Na2AlBC2 (space group P-6m2) (at 4 GPa) was studied in PET-MAD-S 1.6 (machine-learned potential) (remark: without LO-TO splitting), where its highest Γ-point phonon frequency equals 1022 cm^-1.

ordered Cd0.25Mg0.75S (space group P3m1, #156) was studied in PET-MAD-S 1.6 (machine-learned potential), where its V/N equals 23.4 A^3/atom.

Within PET-OMat-S (machine-learned potential), WO3 (space group Pm-3m) (-1.5% biaxial strain in the (001) plane) is found to have a strain energy per atom of 13.35 meV/atom and an average in-plane stress (tensile positive) of -11.03 GPa.

Mg3P (space group Pm-3m, #221) was studied in r2SCAN, where its crystallographic density Dx equals 2.316 g/cc, its average distance from each atom to its closest neighbor equals 2.975 angstrom, its a-axis length equals 4.208 angstrom and its P-site bond length averaged over the 12 nearest neighbours equals 2.975 angstrom.

Within PBEsol, rock salt lithium hydride (-1% (111) biaxial strain) is found to have an a-axis length of 3.948 angstrom, a crystallographic density Dx of 0.858 g/cc, an average distance from each atom to its closest neighbor of 1.974 angstrom, a shortest H nearest-neighbour distance of 1.974 angstrom, a longest H–X distance (X = first-shell neighbor) of 1.974 angstrom and a lattice strain Δd/d0 of the (111) planes of 0.093 %. When unstrained LiH (Fm-3m) is measured, the density is 783 kg/m³, or 0.783 g/cm³ (298 K, 7Li isotope). When unstrained LiH (rock-salt, Fm-3m) is measured, a = 4.086 Å (single crystal, 298 K, 7LiH isotopic composition, x-ray diffraction).

Within PBE, orthorhombic strontium hydride (-2.4% (001) biaxial strain) is found to have a lowest zone-center optical phonon frequency (negative if imaginary) of 76.80 cm^-1, an orientationally averaged electronic relative permittivity εr,∞ of 4.133 and a n_avg (long-wavelength limit, mean over directions) of 2.033.

alpha-cesium lead triiodide was studied in LDA, where its V/N equals 46.6 A^3/atom. As measured, CsPbI3 (Pnma) has a volume of 47.46 Å³/atom (295 K, diffraction).

Within PBEsol, CoPt2Ni (space group Cmmm) (+1.5% biaxial strain in the (100) plane) (remark: not the ground state) is found to have an a-axis length of 5.300 angstrom, a unit-cell edge length b of 7.274 angstrom, a lattice parameter c of 2.724 angstrom, a crystallographic density Dx of 16.06 g/cc, an average distance from each atom to its closest neighbor of 2.630 angstrom and a shortest Pt nearest-neighbour distance of 2.630 angstrom.

demicheleite-(I) (bismuth sulfide iodide) (space group Pnma, #62) (uniaxially strained by -1.5% along [100]) was studied in r2SCAN+D3(BJ), where its longest S–X distance (X = first-shell neighbor) equals 2.748 angstrom and its mean ε_trans equals 0.327 %.

Within GW (G₀W₀@PBE), KH (space group Fm-3m) is found to have a calculated direct band gap of 5.954 eV.

MoVS2Se2 (space group P-6m2, #187) was studied in PBE+D3(BJ), where its total magnetic moment per atom equals 0.14 Bohr magnetons per atom.

NbTa2C3 (space group P-3m1, #164) was studied in PBE, where its a-axis length equals 3.169 angstrom, its lattice parameter c equals 7.758 angstrom, its crystallographic density Dx equals 12.08 g/cc, its average distance from each atom to its closest neighbor equals 2.233 angstrom, its shortest Nb nearest-neighbour distance equals 2.250 angstrom and its longest Nb–X distance (X = first-shell neighbor) equals 2.250 angstrom.